Simulation summary

- rock salt strontium monotelluride (Fm3̄m), (001) biaxial strain, ε∥ = +1.6%, ε⊥ = 0: HSE06@PBE theoretical smallest direct gap 3.265 eV; vs experimental value: unstrained SrTe (Fm-3m): smallest direct gap 3.6 eV (optical spectroscopy)
- monoclinic ordered W₀.₂₅Mo₀.₇₅SSe (Pm), (001) biaxial strain, ε∥ = +2%, ε⊥ = 0: HSE06@PBE theoretical smallest direct gap 1.429 eV
- trigonal lanthanum lutetium oxide (P3m1), (0001) in-plane biaxial strain of -0.75%: GGA-PBE theoretical smallest direct gap 4.409 eV; vs experimental value: LaLuO3 (Pnma): optical gap 5.6 eV (at an unstated temperature, on a single crystal)
- orthorhombic germanium(II) oxide (Cmc2₁): GW (G₀W₀@PBE) theoretical smallest direct gap 2.927 eV
- tetragonal tin(IV) sulfide (I4/m), +1.5% [001] uniaxial strain: HSE06@PBE theoretical smallest direct gap 1.023 eV; vs experimental value: unstrained SnS2 (P-3m1): smallest direct gap 2.88 eV (optical measurement)
- sodalite-type magnesia: rVV10 theoretical smallest direct gap 2.572 eV; vs experimental value: MgO (Fm-3m): band gap 7.8 eV (direct)
- rhombohedral TlGeI₃ (R3m), +1.6% uniaxial deformation along [0001], cell otherwise fixed: GGA-PBEsol theoretical smallest direct gap 0.560 eV
- rhombohedral yttrium oxide fluoride (R3̄m), starting from the C2/m structure: HSE06@PBE theoretical smallest direct gap 6.786 eV; vs experimental value: band gap 7.2 eV (powder)
- HfSi2O6 (C222): optB88-vdW theoretical smallest direct gap 5.164 eV
- cubic Ca₂OsH₆ (Fm3̄m), (110) in-plane biaxial strain of +2%: GGA-PBEsol theoretical smallest direct gap 2.590 eV
- monoclinic ordered In₀.₅Ga₀.₅Se₀.₇₅Te₀.₂₅ (Cm): HSE06@PBE theoretical smallest direct gap 0.879 eV
- rhombohedral PbSi₅C₄Ge₂ (R3): r²SCAN theoretical smallest direct gap 0.469 eV
- monoclinic HfPtS₄ (P2/m), (100) in-plane biaxial strain of -1%: HSE theoretical smallest direct gap 1.791 eV
- HfWO5 (Pm), +1.5% biaxial strain in the (100) plane: GGA-PBEsol theoretical smallest direct gap 0.394 eV
- Cs4SnGeBr12 (R-3m), +3.38% shear strain between [1-100] and [0001]: HSE06@PBE theoretical smallest direct gap 1.994 eV
- orthorhombic germanium(II) fluoride (Pnma), -1.5% [010] uniaxial strain: HSE06@PBE theoretical smallest direct gap 5.553 eV
- trigonal In₄Al₂P₃Sb₃ (P3m1), +2.25% [0001] uniaxial strain: PBE0 theoretical smallest direct gap 0.732 eV
- tetragonal HfGeZr₂Se₈ (P4̄2m): revTPSS theoretical smallest direct gap 0.408 eV
- orthorhombic ordered In₀.₅Ga₀.₅P₀.₅As₀.₅ (I2₁2₁2₁), -1.5% uniaxial deformation along [010], cell otherwise fixed: HSE06@PBE theoretical smallest direct gap 1.182 eV
- Ga3TeS2, sheet, +3% uniaxial strain in its plane, at right angles to a shortest lattice vector, other dimensions held: HSE06@PBE theoretical smallest direct gap 2.143 eV
- trigonal ordered HfS₁.₅Se₀.₅ (P3m1): r2SCAN+rVV10 theoretical smallest direct gap 1.645 eV
- trigonal ordered Cd₀.₇₅Zn₀.₂₅Se (P3m1), (0001) in-plane biaxial strain of -1.5%: GGA-PBE theoretical smallest direct gap 0.695 eV
- rhombohedral CdPSe₃ (R3̄), (0001) in-plane biaxial strain of -2%: HSE06@PBE theoretical smallest direct gap 2.505 eV
- orthorhombic Ga₂AlP₃ (Imm2), [001], [100] shear strain component = +4.5%: GGA-PBEsol theoretical smallest direct gap 1.665 eV
- cubic strontium hafnium oxide (Pm3̄m), lattice parameters set to SrRuO₃ values: LDA theoretical smallest direct gap 3.794 eV; vs experimental value: SrHfO3 (Pnma): band gap 6.1 eV (film, spectroscopic ellipsometry)
- orthorhombic ScHO₂ (Cmc2₁): PBE0 theoretical smallest direct gap 7.054 eV
- MgAl2O4 spinel (Fd-3m): PBEsol+U theoretical smallest direct gap 5.227 eV
- orthorhombic antimony sulfide bromide (Pnma), (010) in-plane biaxial strain of +1%: PBE+D3(BJ) theoretical smallest direct gap 1.812 eV; vs experimental value: unstrained SbSBr (Pnma): optical gap 2.2 eV (approximate, light absorption)
- orthorhombic Sc₅InN₆ (Cmmm), [100], [001] shear strain component = +4.5%: GGA-PBE theoretical smallest direct gap 0.362 eV
- orthorhombic AlB₇As₈ (Fmm2): HSE06@PBE theoretical smallest direct gap 1.122 eV
- rhombohedral Y₂TlGaO₆ (R3): mBJ theoretical smallest direct gap 2.936 eV
- monoclinic ordered Sn₀.₅Ge₀.₅S₀.₂₅Se₀.₇₅ (Pm): rev-vdW-DF2 theoretical smallest direct gap 0.754 eV